DFT results

Calculations on double perovskite TaScBa2O6 with r2SCAN, from the elastic constants yield a longitudinal sound speed of a polycrystal of 6.51 km/s, a shear sound speed of a polycrystal of 3.81 km/s and a Debye temperature from the elastic constants of 522 K. With r2SCAN+U, from the elastic constants, we obtain for CuTaO3 [C2/m] a longitudinal sound speed of a polycrystal of 3.85 km/s, a shear sound speed of a polycrystal of 2.10 km/s and a Debye temperature from the elastic constants of 269 K. Calculations on ordered ZnSe0.5S0.5 [P3m1, No. 156] with r2SCAN+rVV10, from the elastic constants yield a longitudinal sound speed of a polycrystal of 4.90 km/s, a shear sound speed of a polycrystal of 2.56 km/s and a Debye temperature from the elastic constants of 309 K. With r2SCAN, from the elastic constants, we obtain for HfCaN2 [R-3m, No. 166] a longitudinal sound speed of a polycrystal of 6.85 km/s, a shear sound speed of a polycrystal of 4.24 km/s and a Debye temperature from the elastic constants of 591 K. With r2SCAN+U, from the elastic constants, we obtain for V3ScO9 [C2/c, No. 15] a longitudinal sound speed of a polycrystal of 4.97 km/s, a shear sound speed of a polycrystal of 2.98 km/s and a Debye temperature from the elastic constants of 382 K. With r2SCAN, from the elastic constants, we obtain for AlCd2AgSe4 [I-42m, No. 121] a longitudinal sound speed of a polycrystal of 3.82 km/s, a shear sound speed of a polycrystal of 1.78 km/s and a Debye temperature from the elastic constants of 198 K. With r2SCAN+rVV10, from the elastic constants, we obtain for Al2MgO4 spinel a longitudinal sound speed of a polycrystal of 9.80 km/s, a shear sound speed of a polycrystal of 5.44 km/s and a Debye temperature from the elastic constants of 843 K. Experimentally, it has a longitudinal speed of sound of 9.95 km/s (spinel), a transverse speed of sound of 5.502 km/s (spinel, single crystal, 298 K, natural ordered spinel, isotropic average from single-crystal elastic constants, resonant ultrasound) and a Debye temperature of 879 K (from elastic constants, from Voigt-Reuss-Hill speeds of measured elastic constants). Calculations on NbLiO2 [P63/mmc, No. 194] with r2SCAN, from the elastic constants yield a longitudinal sound speed of a polycrystal of 7.40 km/s, a shear sound speed of a polycrystal of 4.39 km/s and a Debye temperature from the elastic constants of 664 K.